AlO2H (Pmn21): calculated and measured properties

Lattice thermal conductivity at 300 K. Calculations give 25.88 W/(m K) with Boltzmann equation in PET-MAD, on a structure that the potential relaxed and DFT didn't, by the Boltzmann equation in a learned potential. In the lab it is 10.9 W/(m K) (thermal conductivity, polycrystal, 295 K, time-domain thermoreflectance).